Calculated properties

BeZn3S4 (Fmm2) by SOGGA11 => average volume per atom 18.5 A^3/atom
IrCu3 (R-3m) by DFT (r2SCAN) => average volume per atom 12.4 A^3/atom
La5CS4 (I4/m) by DFT (r2SCAN) => average volume per atom 24.8 A^3/atom
CdTe (P42/mnm) by MACE-MPA-0+D3(BJ) (machine-learned potential) => average volume per atom 37.0 A^3/atom; vs observed: CdTe (F-43m): volume 34.01 Å³/atom (diffraction)